Simulation summary

When TaNbRu5Co (space group Immm) is calculated with GGA-PBE, the lattice parameter a is 5.464 Å, the lattice parameter b is 5.466 Å and the length of lattice vector c is 7.702 Å. We ran GGA-PBEsol on a Sb(Sn) center (site 4 of 5) in Sn5SiGe6 (space group P3m1) (6.67% Sb-doped) and found that its lattice parameter a is 4.280 Å, its average distance from the impurity site to the 4 nearest atoms is 2.727 Å and its relative variation of the volume per atom is 0.684 %. When Pd2CaGe2 (space group I4/mmm) (-1.5% biaxial strain in the (001) plane, indexed on the ordered cell) is calculated with GGA-PBE, the lattice parameter a is 4.289 Å and the length of lattice vector c is 10.35 Å. In the lab, unstrained Pd2CaGe2 (ThCr2Si2-type tetragonal, I4/mmm) shows a = 4.322, c = 9.967 Å (300 K, powder XRD). We ran PBE+D3(BJ) on S substituting for Br (site 3 of 3) in Ru2ClBr5 (space group Amm2) (20% S) and found that its lattice parameter a is 5.816 Å, its lattice parameter b is 10.96 Å, its length of lattice vector c is 6.215 Å, its average distance from the impurity site to the 2 nearest atoms is 2.204 Å and its relative variation of the volume per atom is -2.492 %. When NiPtSi2 (space group Pmn2_1) is calculated with r2SCAN meta-GGA, the lattice parameter a is 3.496 Å, the lattice parameter b is 5.363 Å, the length of lattice vector c is 5.802 Å, the density is 9.463 g/cm3, the average nearest-neighbor distance ⟨d_NN⟩ is 2.348 Å and the shortest interatomic distance is 2.343 Å. When a Sb(Pb) center (site 4 of 4) in ordered PbS0.875Se0.125 (space group P2/m) (6.25% Sb-doped) is calculated with r2SCAN meta-GGA, the lattice parameter a is 7.323 Å, the lattice parameter b is 4.265 Å, the length of lattice vector c is 14.08 Å, the average distance from the impurity site to the 6 nearest atoms is 2.897 Å and the relative variation of the volume per atom is 0.246 %. We ran DFT-LDA on a C(N) center (next to 2 In and 4 Sc) in ordered Sc0.75In0.25N (space group Cmmm) (1-in-16 replacement) and found that its lattice parameter a is 6.287 Å, its lattice parameter b is 9.048 Å, its length of lattice vector c is 3.175 Å, its average distance from the impurity site to the 6 nearest atoms is 2.250 Å and its relative variation of the volume per atom is 0.716 %. When a Cl(O) center in Os2CsO6 (space group I4_1/amd) (1-in-24 replacement) is calculated with r2SCAN meta-GGA, the lattice parameter a is 7.213 Å, the length of lattice vector c is 10.30 Å, the average distance from the impurity site to the 2 nearest atoms is 2.438 Å and the relative variation of the volume per atom is 2.446 %. We ran GGA-PBEsol on C substituting for N (next to 3 V) in Al3V3N8 (space group P-6) (6.25% C) and found that its lattice parameter a is 8.063 Å, its length of lattice vector c is 3.102 Å, its average distance from the impurity site to the 3 nearest atoms is 1.910 Å and its relative variation of the volume per atom is 0.566 %. When a Ga(Al) center (next to 8 Al and 4 W) in Al5PtW2 (space group P4/mmm) (1-in-20 replacement) is calculated with GGA-PBEsol, the lattice parameter a is 3.834 Å, the length of lattice vector c is 8.191 Å, the average distance from the impurity site to the 12 nearest atoms is 2.807 Å and the relative variation of the volume per atom is 0.116 %. When ordered CdSe0.5Te0.5 (space group R3m) is calculated with r2SCAN meta-GGA, the lattice parameter a is 4.490 Å and the length of lattice vector c is 22.00 Å. We ran GGA-PBE on YLuO3 (space group P3m1) and found that its lattice parameter a is 3.618 Å, its length of lattice vector c is 5.834 Å, its density is 7.833 g/cm3, its average nearest-neighbor distance ⟨d_NN⟩ is 2.246 Å and its average distance from Lu to its 7 nearest neighbors is 2.342 Å. We ran GGA-PBE on Sb substituting for Se (site 3 of 3) in a sheet of Hf2SnS3Se3 (1 in 9) and found that its lattice parameter a is 3.731 Å, its lattice parameter b is 19.85 Å, its thickness d from the bottommost to the topmost atom is 3.916 Å, its average distance from the impurity site to the 3 nearest atoms is 2.770 Å and its ΔA_atom/A_atom is 2.041 %. When ordered Cd0.5Zn0.5Se (space group P3m1) is calculated with r2SCAN meta-GGA, the lattice parameter a is 4.156 Å and the length of lattice vector c is 13.77 Å. We ran GGA-PBE on ordered Ge0.125Si0.875 (space group Cmm2) and found that its lattice parameter a is 3.882 Å, its lattice parameter b is 9.484 Å, its length of lattice vector c is 9.545 Å, its density is 2.544 g/cm3, its average nearest-neighbor distance ⟨d_NN⟩ is 2.368 Å and its average distance from Ge to its 4 nearest neighbors is 2.422 Å. When an Al(Ni) center in Ni2SiO4 (nickel(II) orthosilicate) (space group Fd-3m) (1-in-8 replacement) is calculated with GGA-PBE, the lattice parameter a is 8.127 Å, the average distance from the impurity site to the 6 nearest atoms is 1.958 Å and the relative variation of the volume per atom is -0.437 %. We ran DFT-LDA on ZrVSi2 (space group Pmn21) and found that its lattice parameter a is 3.667 Å, its lattice parameter b is 6.420 Å, its length of lattice vector c is 5.032 Å, its density is 5.561 g/cm3, its average nearest-neighbor distance ⟨d_NN⟩ is 2.479 Å and its shortest interatomic distance is 2.404 Å. We ran GGA-PBE on a Se(As) center in AlGaNAs (space group P3m1) (1-in-9 replacement) and found that its lattice parameter a is 3.643 Å, its length of lattice vector c is 5.997 Å, its average distance from the impurity site to the 4 nearest atoms is 2.467 Å and its relative variation of the volume per atom is 0.707 %. When BeO (space group P42/mnm) is calculated with GGA-PBEsol, the lattice parameter a is 4.614 Å, the length of lattice vector c is 2.690 Å, the density is 2.901 g/cm3, the average nearest-neighbor distance ⟨d_NN⟩ is 1.618 Å and the shortest interatomic distance is 1.618 Å. In experiments on it, a = 4.75, c = 2.74 Å (β) and the density is 2.69 g/cm³ (β, tetragonal, theoretical density, high-temperature phase). We ran PBE+D3(BJ) on Td-tungsten diselenide and found that its lattice parameter a is 3.286 Å, its lattice parameter b is 5.902 Å, its length of lattice vector c is 12.60 Å, its density is 9.291 g/cm3, its average nearest-neighbor distance ⟨d_NN⟩ is 2.546 Å and its average interlayer spacing is 6.301 Å. As measured, WSe2 (hexagonal, P63/mmc) has a density of 9 g/cm³. When Al3LuO6 (space group R3) is calculated with r2SCAN meta-GGA, the lattice parameter a is 4.996 Å and the length of lattice vector c is 13.21 Å. When Ag2S (silver(I) sulfide) (space group Cmcm) is calculated with GGA-PBE, the lattice parameter a is 4.600 Å, the lattice parameter b is 7.422 Å, the length of lattice vector c is 7.960 Å, the density is 6.056 g/cm3, the average nearest-neighbor distance ⟨d_NN⟩ is 2.445 Å and the shortest interatomic distance is 2.403 Å. Measurements on Ag2S (acanthite (Ag2S III, monoclinic), P21/c) find a density of 7.248 g/cm³ (298 K, X-ray diffraction). We ran GGA-PBEsol on iseite (Mo3Mn2O8) (remark: not the ground state; doubtful: this method may have relaxed the cell to another structure than the given one) and found that its lattice parameter a is 5.750 Å and its length of lattice vector c is 10.62 Å. When it is measured, a = 5.801, c = 10.273 Å (298 K, X-ray powder diffraction). We ran GGA-PBE on an Al(Si) center in HfMgSi2O7 (space group C2) (1-in-6 replacement) and found that its lattice parameter a is 6.465 Å, its lattice parameter b is 8.627 Å, its length of lattice vector c is 4.846 Å, its average distance from the impurity site to the 4 nearest atoms is 1.788 Å and its relative variation of the volume per atom is 1.275 %. We ran GGA-PBEsol on a Pd(Co) center (next to 4 Si and 4 V) in V2Co3Si4 (space group P-3m1) (16.7% Pd-doped) and found that its lattice parameter a is 3.784 Å, its length of lattice vector c is 9.704 Å, its average distance from the impurity site to the 8 nearest atoms is 2.472 Å and its relative variation of the volume per atom is 3.300 %. We ran r2SCAN meta-GGA on a Sb(Si) center (next to 4 Si) in Si3C (space group P-4m2) (16.7% Sb-doped) and found that its lattice parameter a is 3.513 Å, its length of lattice vector c is 5.154 Å, its average distance from the impurity site to the 4 nearest atoms is 2.500 Å and its relative variation of the volume per atom is 8.272 %. We ran PBE+D3(BJ) on a Br(Te) center in Sb2Se2Te (space group R3m) (+2% biaxial strain in the (0001) plane, 1/7 doping) and found that its lattice parameter a is 4.189 Å, its length of lattice vector c is 27.99 Å, its average distance from the impurity site to the 3 nearest atoms is 3.043 Å and its relative variation of the volume per atom is -0.065 %. When V2Nb2CN3 (space group P1) is calculated with GGA-PBE, the lattice parameter a is 3.057 Å, the lattice parameter b is 5.283 Å and the length of lattice vector c is 5.291 Å. We ran rev-vdW-DF2 on MoTaSe2Te2 (space group P3m1) and found that its lattice parameter a is 3.489 Å and its length of lattice vector c is 13.51 Å. When Hf11AlN16 (space group P-4m2) is calculated with GGA-PBEsol, the lattice parameter a is 6.315 Å and the length of lattice vector c is 8.944 Å. We ran r2SCAN meta-GGA on a Pb(Ga) center in ordered GaSb0.75P0.25 (space group P-43m) (1-in-16 replacement) and found that its lattice parameter a is 6.015 Å, its average distance from the impurity site to the 4 nearest atoms is 2.860 Å and its relative variation of the volume per atom is 2.669 %. We ran GGA-PBE on MoW6N7 (space group Cm) and found that its lattice parameter a is 7.628 Å, its lattice parameter b is 2.867 Å and its length of lattice vector c is 13.21 Å.